First-principles data

ZnSr2TeO6 in C2/m was studied in PBEsol, where its arithmetic mean of the Voigt and Reuss shear moduli equals 34.31 GPa, its Hill Young's modulus EH equals 94.92 GPa, its Poisson's ratio (Hill) equals 0.383, its polycrystalline longitudinal sound velocity equals 5.422 km/s, its transverse sound velocity vt of the polycrystalline aggregate equals 2.360 km/s and its elastic Debye temperature θD equals 341.8 K.
Within r2SCAN, In4RbI5 in I4/m ((001) plane strained biaxially by +0.75%) (remark: without LO-TO splitting) is found to have a top zone-centre optical mode of 107 1/cm.
Within PET-OMat-S (machine-learned potential), ordered Cd0.5Zn0.5Ga3 in P4/mmm is found to have a single-crystal elastic constant C11 of 46.33 GPa, a single-crystal elastic constant C12 of 50.03 GPa, a single-crystal elastic constant C13 of 39.38 GPa, a single-crystal elastic constant C33 of 52.87 GPa and a single-crystal elastic constant C44 of -2.27 GPa.
Within LDA, Ta2HfC3 in P-3m1 is found to have a calculated band-gap energy of 0.0 eV.
α-elemental chromium was studied in PBEsol, where its volume per atom equals 11 Å3/atom. When it is measured, the volume is 11.99 Å³/atom (diffraction).
Al3Cu2Ni in P-3m1 was studied in r2SCAN, where its cell parameter a equals 4.130 Å, its lattice parameter c equals 5.056 Å, its density equals 5.932 g/cm^3 and its average nearest-neighbor distance equals 2.503 Å.
WVN in Imma was studied in BEEF-vdW, where its volume per atom equals 11 Å3/atom.
PtMgAs in F-43m was studied in N12, where its lowest ω_opt(Γ) (< 0 if imaginary) equals 115.6 1/cm.
Within PBEsol, yavapaiite-type SrGeP2O8 in C2/m (remark: without LO-TO splitting) is found to have a top zone-centre optical mode of 1179 1/cm.
Al4Ga2P5As in P3m1 was studied in GFN1-xTB (tight binding), where its volume per atom equals 22 Å3/atom.
CaBaSi in Pnma was studied in r2SCAN, where its volume per atom equals 33 Å3/atom.
Within HSE06+BSE, SrMg2Zr2O7 in Imm2 (on the lattice of SrMg2Ti2O7) is found to have a binding energy E_bind of the lowest momentum-direct exciton of 0.589 eV, a lowest optically allowed excitonic transition energy of 4.859 eV and a n at 589 nm including e–h interaction of 2.007.